Calculated properties

BiMg2O2(PO4) [Cmcm] / r2SCAN+rVV10 / E_form -2.54 eV atom⁻¹
Cu2SiSe3 [Cc] / DD-r2SCANH with spin-orbit coupling / calculated band-gap energy 1.25 eV
Ti3Zn2O [P4132] / r2SCAN meta-GGA / ρ 6.11 g/cc / signed distance to the hull of all other phases (positive above) -6 meV atom⁻¹ / crystal binding energy relative to isolated atoms 4.46 eV atom⁻¹ / density of states at the Fermi level 0.65 per eV per atom
Ag16Hg8NiSi7O32 [P1] / r2SCAN meta-GGA / highest magnetic moment on any atom 1.84 μ_B / net magnetization 0.00 T / magnetic energy difference ΔE = E_other − E_FM (lowest-energy other order) -2 meV per magnetic atom
BiCd2O2(AsO4) [Cmc21] / DFT (PBEsol) / magnetic moment per atom 0.00 Bohr magnetons per atom
MgCN2 [I-42d] / r2SCAN+rVV10 / magnetic moment per atom 0.00 Bohr magnetons per atom
Mg2Si [Pnma], H_{i} defect / r2SCAN meta-GGA / change in total magnetization of the cell upon insertion of one H atom 0.00 μ_B
Ca3GeN3 [R-3] / HSE06 hybrid DFT / calculated direct band gap 1.66 eV / bandgap calculated with spin–orbit coupling (SOC) 1.25 eV
NiMn2Se4 [Fd-3m] / r2SCAN meta-GGA / volume 20.0 Å³ per atom
La2NiO4 [Cmce], Vac_{O}⁰ defect / r2SCAN+U / energy to create a vacancy of the most electronegative constituent 5.13 eV / change in total supercell magnetisation on introducing a vacancy 0.00 μ_B
SrPbCl2F2 [P4mm] / HSE06 hybrid DFT / volume 20.4 Å³ per atom
Ta4Nb2C5 [C2/m], interstitial C / r2SCAN meta-GGA / E_bind (single C interstitial) 0.12 eV / change in cell volume induced by one extra carbon atom 1.7 Å3 / change in total magnetization of the cell upon insertion of one C atom 0.00 μ_B
Zn15MoO16(001) surface [Cm] / r2SCAN meta-GGA / surface formation energy 0.95 J m-2
In31MoTe16Se32 [Cm] / r2SCAN+rVV10 / volume 33.6 Å³ per atom
luzonite Ga3AlAs4 [P-43m] / r2SCAN+rVV10 / ρ 4.93 g/cc / signed distance to the hull of all other phases (positive above) 4 meV atom⁻¹ / crystal binding energy relative to isolated atoms 3.61 eV atom⁻¹
2H-TaTe2 [P6_3/mmc] / r2SCAN+rVV10 / volume 27.6 Å³ per atom; vs measured: TaTe2 (C2/m): volume 26.32 Å³/atom (diffraction)
K2BaOsO6 [P2_1/c], NSP calculation / r2SCAN meta-GGA / volume 16.7 Å³ per atom
BaSrInSbO6 [F-43m] / r2SCAN meta-GGA / volume 13.9 Å³ per atom
Lu2Mo4O15(010) surface [P2_1/c] / r2SCAN meta-GGA / surface formation energy 0.55 J m-2
Ni5Ge2 [P6_3cm], Ag_{i} defect / r2SCAN meta-GGA (remark: with one Ni atom pushed out of its site) / change in cell volume induced by one extra silver atom 15.3 Å3
TaW7 [Im-3m], interstitial Br / r2SCAN meta-GGA (remark: sensitive to the k-mesh) / E_bind (single Br interstitial) -10.63 eV
Cu2Au6Ga [P42/mnm] / r2SCAN meta-GGA / ρ 15.95 g/cc / signed distance to the hull of all other phases (positive above) 13 meV atom⁻¹ / crystal binding energy relative to isolated atoms 3.53 eV atom⁻¹ / density of states at the Fermi level 0.30 per eV per atom
Mg3Te2Se(010) surface [Cc], against: CdTe / r2SCAN meta-GGA / ionization potential (semilocal DFT) 6.16 eV / electron affinity (semilocal DFT) 3.21 eV
BaAs2O6 [C2/c] / HSE06 hybrid DFT / calculated band-gap energy 5.13 eV